Cu₂SnSe₂S (space group Cmc2₁), (310) surface plane by r²SCAN → surface energy 0.32 J/m2
PbCuO₂ (space group Imma) by r²SCAN, with faces that a learned potential relaxed and DFT didn't → formation energy of a 5 nm particle, from slabs that a learned potential relaxed and DFT didn't -0.879 eV per atom
Mg₂Al₂Te₂S₃ (space group P3̄m1) by r²SCAN+rVV10 → net magnetic moment 0.00 μB/atom
ZrTiC (space group C2/m), (100) surface plane, sites: 1 by RPA, on RPBE's structures → adsorption energy of H in the RPA -1.38 eV
lanthanum monosilicide (LaSi) (space group Cmcm) by r²SCAN → bulk modulus 71 GPa
Sb₂POF₁₃ (space group P2₁/c) by r²SCAN+rVV10 → volume 14.6 Å³/atom
ordered Mg₀.₅Hg₀.₅Se₀.₅S₀.₅ (space group R3m) by r²SCAN → calculated least direct gap 0.76 eV
Cu₃SbSe₃ (space group Pnma) by r²SCANh → volume 20.8 Å³/atom; vs experiment: volume 20.70 Å³/atom (diffraction)
La₆CoSn₂ (space group Fm3̄m) by r²SCAN (remark: another defect is cheaper) → energy of the cheapest swap of two unlike atoms 2.26 eV
Zr₂Ti₂C₃ (space group C2/m), (311̄) surface plane by r²SCAN → work function 3.56 eV
GaTa₄Te₄Se₄ (space group F4̄3m) by r²SCAN → volume 25.3 Å³/atom; vs experiment: volume 24.51 Å³/atom (295 K, diffraction)
gallium phosphate (GaPO₄) (space group C222₁), neutral vacant Ga site (Vac(Ga)) by r²SCAN → change of the net moment by a vacancy 1 μB